First-principles data

| Compound | Space group | System | expt. | Theory | Remark | Result |
|---|---|---|---|---|---|---|
| NbZr3HfN5 | I4mm, No. 107 | selenium at the nitrogen position (next to 4 Hf, 1 Nb and 1 Zr), 1 in every 25 substituted | - | rev-vdW-DF2 | doubtful: it includes the strain energy of another functional's geometry | ΔE_sub 4.9 eV |
| GaIn2Sr4 | R-3m, No. 166 | (10-11) slab, d_slab = 14.3 Å | - | WC | - | work function Φ 2.8 eV |
| fcc Co | - | - | volume 11.13 Å³/atom (291 K, diffraction) | MEAM (force field) | - | V/N 11 Å3/atom |
| Rh3Sc | Pm-3m, No. 221 | (111) slab, d_slab = 4.5 Å | - | optB88-vdW | - | density of states within about 0.2 eV of the Fermi energy 1.660 states/eV per atom |
| FeUAs2 | P4/nmm, No. 129 | (100) slab, d_slab = 3.9 Å | - | DFT-PBEsol | doubtful | surface energy σ 1.3 J/m2 |
| two-layer pseudowollastonite (CaSiO3) | - | - | - | hybrid DFT (HSE06) | - | computed maximum bandgap in the neighbourhood of the Fermi energy 6.522 eV; computed gap between the highest occupied and lowest unoccupied levels 6.522 eV |
| SnPb4S5 | I4/m, No. 87 | (100) slab, d_slab = 4.6 Å | - | hybrid DFT (HSE06) | - | ionization energy 4.7 eV |
| Al4AuPdBa2 | Amm2, No. 38 | neutral gold vacancy, calculated in a cell of 32 atoms | - | DFT-PBEsol | - | density of states within about 0.4 eV of the Fermi energy 0.536 states/eV per atom |